Computed values

According to r²SCAN, O6Sr2TiZr in Pmm2 (remark: doubtful) has a hole mass (harmonic mean over directions) of 1.368 m_e.

At the LDA level, a two-dimensional (2D) nanosheet of lead monotelluride (PbTe) (lattice fixed to that of SnTe) shows an electron affinity of 3.45 eV.

At the GGA-PBEsol level, IrNi2PtSi4 in Pm (uniaxial strain ε = -1% along [001]) shows a density of states within about 0.2 eV of the Fermi level of 0.263 states/eV per atom, an energy relative to the unstrained cell of 0.818 meV/atom and a uniaxial stress, positive in tension of -1.909 GPa.

According to rVV10, CN2NbRu2 in Pm (lattice fixed to that of Ta2NbCN2) has a density of states within about 0.2 eV of the Fermi level of 0.759 states/eV per atom.

At the AM05 level, Hf2S in P63/mmc (-2.4% biaxial strain in the (0001) plane, other dimensions held) shows a density of states within about 0.2 eV of the Fermi level of 0.442 states/eV per atom.

According to optB86b-vdW, GeSb2S4 in R-3m has a density of states within about 0.2 eV of the Fermi level of 0.407 states/eV per atom.

According to r²SCAN, HfOs2 in P6_3/mmc (uniaxial strain ε = +1.5% along [11-20]) has a lattice constant a of 5.178 Å, a lattice constant c of 8.496 Å, a density of 18.64 g/cm³, a mean distance to the nearest neighbour of 2.689 Å, a shortest distance from Hf to its first shell of neighbours of 3.018 Å and a longest distance from Hf to its first shell of neighbours of 3.221 Å. Experiment gives unstrained HfOs2 (P63/mmc) a = 5.189, c = 8.487 Å (polycrystal, powder X-ray diffraction).

According to GGA-PBE, a two-dimensional (2D) nanosheet of Se4SnZr (biaxial strain ε∥ = +6%) has an energy relative to the unstrained cell of 55.45 meV/atom and a mean in-plane stress, positive in tension of 2.891 N/m.